{"formula": "orthorhombic Y2Ir2Ga", "sg": "Immm", "xc": "PBEsol", "volume [Å³ per atom]": 19.6}
{"formula": "tetragonal LaNbS4", "sg": "I41/a", "xc": "PET-OMAD-S (machine-learned potential)", "volume [Å³ per atom]": 24.2}
{"formula": "hexagonal ScNi2Al", "sg": "P63/mmc", "xc": "r²SCAN", "volume [Å³ per atom]": 14.4}
{"formula": "rhombohedral Sc2RhZn3", "sg": "R-3m", "xc": "LDA", "volume [Å³ per atom]": 15.3}
{"formula": "rhombohedral InB4NSb4", "sg": "R3m", "xc": "r²SCAN", "volume [Å³ per atom]": 17.8}
{"formula": "LaZrB4", "sg": "P6/mmm", "xc": "LDA", "volume [Å³ per atom]": 11.4}
{"formula": "monoclinic Al2PSb", "sg": "Cm", "xc": "r2SCAN+D3(BJ)", "volume [Å³ per atom]": 24.3}
{"formula": "CuNbO3", "sg": "C2/m", "case": "+2% biaxial strain in the (001) plane", "xc": "MACE-MPA-0+D3(BJ) (machine-learned potential)", "volume [Å³ per atom]": 14.2, "expt.": "unstrained CuNbO3 (C2/m): volume 13.54 Å³/atom (diffraction)"}
{"formula": "trigonal TiNb2AlC2", "sg": "P3m1", "xc": "PET-OMat-S (machine-learned potential)", "volume [Å³ per atom]": 13.4}
{"formula": "CdHg2Zn2Se5", "sg": "R3m", "xc": "Stillinger-Weber (force field)", "volume [Å³ per atom]": 25.7}
{"formula": "rhombohedral HfW2Si2C5", "sg": "R3m", "xc": "PBEsol", "volume [Å³ per atom]": 12.3}
{"formula": "rhombohedral Sn2Si2Ge", "sg": "R3m", "xc": "PET-OMat-S (machine-learned potential)", "volume [Å³ per atom]": 27.1}
{"formula": "γ′-TiCo3", "case": "(110) plane strained biaxially by +1.2%", "xc": "r²SCAN", "remark": "doubtful", "volume [Å³ per atom]": 11.7, "expt.": "unstrained TiCo3 (Pm-3m): volume 11.38 Å³/atom (diffraction)"}
{"formula": "Cu2InAlSe4", "sg": "I-4", "xc": "HISS", "volume [Å³ per atom]": 23.1}
{"formula": "orthorhombic Sc3GaN4", "sg": "Pmmm", "xc": "LDA", "volume [Å³ per atom]": 10.5}
{"formula": "rhombohedral Cd2BiSbO6", "sg": "R-3", "xc": "LDA", "volume [Å³ per atom]": 14.1}